First-principles data

- CaScTaIr$_2$, (100) slab, roughly 9 angstroms thick: DFT-LDA work function 3.1 eV
- lead hafnate (PbHfO$_3$) [#148]: GGA-PBEsol mean atomic volume 16 Å3/atom [experiment: PbHfO3 (Pbam): volume 14.12 Å³/atom (diffraction)]
- Hf$_2$Te$_3$ [#148], (11$\bar{2}$0)-oriented surface, thickness t = 10.3 Å: vdW-DF-cx density of states within about 0.2 eV of the Fermi energy 0.472 states/eV per atom
- CsK$_2$InCl$_6$ [#146], neutral In vacancy, cell size N$_{atoms}$ = 40: HSE theoretical widest DOS gap near the Fermi level E$_F$ 2.519 eV, theoretical energy of the lowest unoccupied state relative to the highest occupied state 2.519 eV, total magnetization of the cell 3 μ_B, largest on-site spin moment 0.456 μ_B